With r²SCAN, we obtain for orthorhombic Mg₆Ir [Cmcm] a ρ_calc of 3.99 g/cm³, a decomposition energy ΔE_d (compound minus competing phases) of 42 meV/atom, a cohesive energy of 2.68 eV atom⁻¹ and a N(E_F) of 0.44 per eV per atom. Calculations on Gd2TiO5 [Pnma] with HSE yield a calculated electronic band gap of 5.14 eV. Calculations on orthorhombic TaNiGe [Pnma] with r²SCAN yield a formation energy per atom of -0.45 eV atom⁻¹. With HSEsol, we obtain for monoclinic Cu₂SiTe₃ [Cc] a volume of 25.4 Å³ per atom. With r2SCAN+rVV10, we obtain for hexagonal AgTaS₂ [P6₃mc] a volume of 17.8 Å³ per atom. With r2SCAN+rVV10, we obtain for orthorhombic Nd₂SiP [Cmcm] (remark: 4f moments left out) a net magnetic moment μ of 0.00 μ_B/atom. Calculations on zincblende zinc(II) sulfide [F4̄3m] with r²SCAN yield a r2SCAN-BTE phonon thermal conductivity at 300 K, maximised over all directions of 36.04 W m⁻¹ K⁻¹. Calculations on MgNiF6 [R-3] with DD-RSH-CAM yield a calculated E_g^dir − E_g (DD-RSH-CAM) of 0.22 eV. Calculations on triclinic CsSnSe₃ [P1̄] with r2SCAN+rVV10 yield a r2SCAN-BTE phonon thermal conductivity at 300 K, maximised over all directions of 1.16 W m⁻¹ K⁻¹. With r2SCAN+rVV10, we obtain for rhombohedral Ca₃SnSe₄ [R3̄m] a ρ_calc of 4.38 g/cm³, a decomposition energy ΔE_d (compound minus competing phases) of 36 meV/atom and a cohesive energy of 4.45 eV atom⁻¹. Calculations on tetragonal CaB₂C₂ [I4/mcm] with r²SCAN yield a calculated electronic band gap of 0.68 eV. Experimentally, Cu3Nb2O8 (P-1) has an ordered moment of 0.69 μB (triclinic, polar helicoidal magnetic phase, powder, for Cu, 1.6 K). With r2SCAN+U, we obtain for triclinic Cu₃Nb₂O₈ [P1̄] a largest site-resolved magnetic moment of 0.71 Bohr magnetons, a spontaneous magnetization of 0.00 T and an energy of the lowest non-ferromagnetic order relative to the ferromagnetic state of -7 meV per magnetic atom. With r²SCAN, we obtain for BaAg(SO4)2 [C2/m] a largest site-resolved magnetic moment of 0.48 Bohr magnetons, a spontaneous magnetization of 0.00 T and an energy of the lowest non-ferromagnetic order relative to the ferromagnetic state of -32 meV per magnetic atom. With r²SCAN, we obtain for a (001)-oriented surface of orthorhombic Pr₃In₂Sn₃ [Cmcm] a surface energy σ of 0.99 J/m². In the lab, CuCr2Se4 (Fd-3m) shows an ordered moment of 2.3179 μB (spinel, for Cr, 298 K, B site) and a saturation moment per atom of 0.7157 μB (single crystal, magnetization). Calculations on spinel CuCr₂Se₄ with r²SCAN yield a largest site-resolved magnetic moment of 2.86 Bohr magnetons, a spontaneous magnetization of 0.44 T, an unsigned degree of spin polarisation at E_F of 52 % and an energy of the lowest non-ferromagnetic order relative to the ferromagnetic state of 38 meV per magnetic atom. Calculations on trigonal potassium tellurate(IV) (K₂TeO₃) [P3̄] (gap: HSE06, wavelength: 589, thickness: 500) with r2SCAN with independent particles and HSE06's gap, where absorption reaches 1 per μm (remark: by direct transitions alone, 0.20 eV above the indirect gap) yield a photon energy at which the absorption coefficient reaches 1 μm⁻¹ of 5.04 eV. When TiS2 (1T, P-3m1) is measured, the band gap is 0.17 eV. With optB86b-vdW, we obtain for TiS2 [R-3m] a calculated electronic band gap of 0.00 eV. With r2SCAN, from the optical spectrum, we obtain for hexagonal Mg₄MnB₁₀ [P6/mmm] a Drude plasma energy ħω_p of 5.10 eV. Calculations on a (001)-oriented surface of tetragonal ScPt₂ [I4₁/amd] with r²SCAN yield a surface energy σ of 1.86 J/m². Calculations on orthorhombic CaV₃O₅ [Cmcm] with r2SCAN+rVV10 with the gap of HSE06, with independent particles yield a thin-film extinction coefficient (k) at λ = 365 nm of 0.50 and a n (film, λ = 365 nm) of 2.45. Calculations on cubic Ca₅B₃N₆ [Im3̄m] with r²SCAN yield a bulk modulus B_0 of 96 GPa. With r²SCAN, we obtain for the (110) surface of Zr4Zn2O [P4/mmm] a surface energy σ of 1.69 J/m². Calculations on tetragonal Ba₅O₄ [I4/m] with phonons alone in r2SCAN, at 300 K yield a r2SCAN electron mean free path at 300 K, including any spin-orbit correction of 5.1 nm and a resistivity due to phonon scattering at 300 K, calculated with the r2SCAN functional and any correction for spin-orbit interaction of 56.63 μΩ·cm. Calculations on cubic Ti₄Co₇Si₆ [Im3̄m] with r²SCAN yield a net magnetic moment μ of 0.00 μ_B/atom.